1. SrCaH4 (Pmn21): PET-OMat-S (machine-learned potential) heat of formation -0.56 eV per atom
2. ScLuAl2O6 (I-42m): DFT (PBE) (remark: doubtful: it includes the strain energy of another functional's geometry) heat of formation -3.12 eV per atom
3. ZrGe3O8 (Immm): DFT (r2SCAN) heat of formation -2.24 eV per atom
4. SnSi2O6 (C222): DFT (PBE) heat of formation -2.28 eV per atom
5. gallium indium oxide Ga3InO6 (R3): SevenNet-l3i5 (machine-learned potential) heat of formation -1.73 eV per atom
6. arsenopyrite-type cobalt diantimonide: DFT (PBEsol) heat of formation -0.23 eV per atom; vs experiment: formation enthalpy = -54 kJ/mol (298 K)
7. tetrairon mononitride (P-43m): DFT (PBE) (remark: doubtful: it includes the strain energy of another functional's geometry) heat of formation 0.42 eV per atom; vs experiment: formation enthalpy = -11.1 kJ/mol (cubic, 298 K)
8. Cd-Pt compound CdPt7 (Fm-3m): WC (remark: doubtful: it includes the strain energy of another functional's geometry) heat of formation -0.13 eV per atom
9. SnGeSiN4 (Cm): optB88-vdW heat of formation -0.13 eV per atom
10. Nb4AsP3 (Cc), Cc-ordered, unlike-pair fraction 38%: DFT (PBE) (remark: doubtful: it includes the strain energy of another functional's geometry) heat of formation -0.95 eV per atom
11. Sb2TiAlO6 (Pmm2): DFT (PBEsol) heat of formation -2.11 eV per atom
12. Ce-Zn compound Ce2Zn17 (R-3m): DFT (PBEsol) (remark: doubtful: it includes the strain energy of another functional's geometry) heat of formation -0.21 eV per atom
13. ZrOSe (I-4m2): DFT (PBEsol) heat of formation -1.67 eV per atom
14. Hf2I3Br3 (Pm): DFT (r2SCAN) (remark: doubtful: it includes the strain energy of another functional's geometry) heat of formation -1.42 eV per atom
15. Ti-Co compound TiCo (P-6m2): DFT (PBE) heat of formation -0.02 eV per atom; vs experiment: TiCo (Pm-3m): formation enthalpy = -82.6 kJ/mol, or -0.428 eV/atom (298 K, direct synthesis calorimetry)
16. K3Sb2Cl9 (P321): DFT (PBEsol) heat of formation -1.40 eV per atom
17. CdZnAsBr (R3m): PBE+D3(BJ) heat of formation -0.27 eV per atom
18. TaNbW2Al12 (Pmmm): DFT (LDA) (remark: doubtful: it includes the strain energy of another functional's geometry) heat of formation -0.25 eV per atom
19. tricalcium divanadate (C2/m): PBE+U heat of formation -2.99 eV per atom; vs experiment: Ca3V2O8 (R3c): formation enthalpy = -3777.9 kJ/mol (298 K)
20. calcium lead titanium oxide CaPbTi2O6 (Pmm2): DFT (PBEsol) heat of formation -2.82 eV per atom
21. scandium gallium nitride ScGaN2 (R-3m): DFT (LDA) (remark: doubtful: it includes the strain energy of another functional's geometry) heat of formation -1.56 eV per atom
22. 3R-copper aluminum dioxide: r2SCAN+rVV10 heat of formation -2.38 eV per atom
23. thallium tantalum sulfide TlTaS3 (Pnma): MACE-MPA-0 (machine-learned potential) (remark: doubtful: it relaxed to a cell whose proportions differ from the given one's by over 8%) heat of formation -0.81 eV per atom
24. caesium silver antimony chloride (P4/mmm): DFT (PBE) heat of formation -1.30 eV per atom